NiAu2In4 [R-3m] was studied in MS1, where its D(E) averaged from about 0.2 eV below to about 0.2 eV above EF equals 0.402 states/eV per atom. Within r2SCAN+D3(BJ), CTa₂Te₂ [R-3m, No. 166] (using the Ta₂CSe₂ cell parameters) is found to have a frequency of the lowest Γ-point optical mode (negative values denote imaginary frequencies) of 93.56 cm^-1. Within PET-OMat-S (machine-learned potential), AlSc₂Tl [Fm-3m, No. 225] is found to have a c11 of 65.41 GPa, a c12 of 70.20 GPa and a c44 of 53.39 GPa. Within PBEsol, enargite-type Cu₃PS₄ (-0.8% biaxial strain parallel to (001)) (remark: without LO-TO splitting) is found to have a highest-frequency Γ mode without LO–TO splitting of 498 cm^-1. In the lab, unstrained Cu3PS4 (Pmn21) shows a highest zone-centre phonon of 539 cm⁻¹ (298 K, A' mode, IR and Raman). Within r²SCAN, Ta2WMo3 [P4/mmm] is found to have a cell volume per atom of 16.4 Å3/atom. Within PBEsol, Ca4Se3Te [I4/mmm] is found to have a bulk modulus B of 48 GPa. Al₂InP₃ [Imm2, No. 44] (pressurized to 1 GPa) was studied in r²SCAN, where its first-shell Al bond distance (max.) equals 2.375 Å and its volumetric strain equals -1.164 %. ErFe2Si2 [I4/mmm] (+2% biaxial strain in the (001) plane) was studied in r²SCAN, where its spin polarization around the Fermi energy equals -57.91 % and its max. atomic spin moment ms equals 2.869 μB. Mg4Hg2Te5S [P1] was studied in r²SCAN, where its cell volume per atom equals 32.4 Å3/atom. Cu2CdSiTe4 [I-42m] (on the lattice of Cu2ZnSiTe4) was studied in r²SCAN, where its calculated band gap equals 0.84 eV. Within PBEsol, Hf₃Mg₃NiPd₅ [Cmm2, No. 35] (pressurized to 4 GPa) is found to have a cell volume per atom of 16.2 Å3/atom. CaPtGe [P63/mmc] was studied in PBEsol, where its product of resistivity and electron mean free path along the c direction equals 12.30 10⁻¹⁶ Ω m². C₆GeSi₅ [C222, No. 21] was studied in PBEsol, where its bulk modulus B equals 215 GPa. GaNbO4 [I-4] (+2% uniaxial strain along [110]) was studied in PBEsol, where its frequency of the lowest Γ-point optical mode (negative values denote imaginary frequencies) equals 29.99 cm^-1, its orientationally averaged electronic relative permittivity εr,∞ equals 2.462 and its long-wavelength refractive index n∞ averaged over polarisation directions equals 1.569. Within r²SCAN, Au₂HfTi [P4mm, No. 99] is found to have a cell volume per atom of 18.1 Å3/atom. Within HISS+SOC, AlB₂GaSb₄ [Amm2, No. 38] is found to have a calculated band gap of 0.53 eV. Within HSE06, As₄Cd₂GeSi [I-4, No. 82] (pressurized to 1.5 GPa) is found to have a frequency of the lowest Γ-point optical mode (negative values denote imaginary frequencies) of 48.41 cm^-1. Within rVV10, ClH₂Lu [R-3m, No. 166] (remark: without LO-TO splitting) is found to have a highest-frequency Γ mode without LO–TO splitting of 1335 cm^-1. cubic spinel Ga₂O₄Zn (+3% strain along [110], no Poisson relaxation) was studied in GFN1-xTB (tight binding) (remark: without LO-TO splitting), where its highest-frequency Γ mode without LO–TO splitting equals 497 cm^-1. When unstrained Ga2O4Zn (Fd-3m) is measured, the highest zone-centre phonon is 714 cm⁻¹ (Raman). GeSiSn₂ [R3m, No. 160] was studied in PBEsol (remark: without LO-TO splitting), where its highest-frequency Γ mode without LO–TO splitting equals 332 cm^-1. Cd₅S₂SeTe₂ [I-4m2, No. 119] was studied in PBEsol, where its me* equals 0.06 m_e. Within MACE-MPA-0 (machine-learned potential), AsBi₂In₅P₂ [R3m, No. 160] is found to have a bulk modulus B of 46 GPa. Ti2PdCu [P4/mmm] (on the lattice of Sc2PdCu) was studied in r2SCAN+rVV10, where its D(E) averaged from about 0.2 eV below to about 0.2 eV above EF equals 1.038 states/eV per atom, its ⟨vF⟩ equals 2.970 10⁵ m/s, its spin polarization around the Fermi energy equals 25.39 % and its max. atomic spin moment ms equals 0.757 μB. Within rMS-RPBEl, CuAgZnSiSTe3 [P1] is found to have a hole effective mass mh* harmonically averaged over directions of 0.216 m_e and a mixing energy relative to Cu₂ZnSiSTe₃ and Ag₂ZnSiSTe₃ in the Cm structure of 4.954 meV atom⁻¹. Al₂NiPt [P4/mmm, No. 123] (ε_[001] = +0.8%, uniaxial) was studied in GAM, where its cell volume per atom equals 13.5 Å3/atom. BiCaClO₂ [P2₁/m, No. 11] was studied in r2SCAN+D3(BJ), where its εs equals 12.3. Within r²SCAN, Co₂DyTi₂ [I4/mmm, No. 139] (ε_[100] = -1.5%, uniaxial) is found to have a cell volume per atom of 16.7 Å3/atom. Be₂Cd₂S₃Se [Amm2, No. 38] (pressurized to 2.5 GPa) was studied in MACE-MPA-0 (machine-learned potential), where its cell volume per atom equals 19.7 Å3/atom. Sr4NiPtCu2P4 [Imm2] was studied in r²SCAN, where its volumetric mass density equals 5.695 g/cm^3, its mean nearest-neighbour distance equals 2.585 Å, its lattice parameter a equals 4.034 Å, its unit-cell parameter b equals 17.68 Å, its unit-cell parameter c equals 6.990 Å and its mean separation ⟨d⟩ between nickel and its 3 closest neighbors equals 2.248 Å. Be2Cd2ZnHgS6 [Cm] was studied in PBEsol (remark: doubtful), where its εs equals 10.8. Within PBEsol, Ba₄SeTe₃ [Cmmm, No. 65] is found to have a ΔEf of -1.85 eV per atom. AgCuSr₂ [R3m, No. 160] was studied in PBEsol, where its ΔEf equals -0.13 eV per atom.